Calculated properties

LDA gives AuScTe2 (P-6m2) (at 2 GPa) a volume per atom of 29.8 Å3/atom.
r2SCAN predicts that M'-type LuTaO4 (at 5 GPa) has a volume per atom of 11.6 Å3/atom. As measured, LuTaO4 (P2/c) at ambient pressure has a volume of 11.92 Å³/atom (diffraction).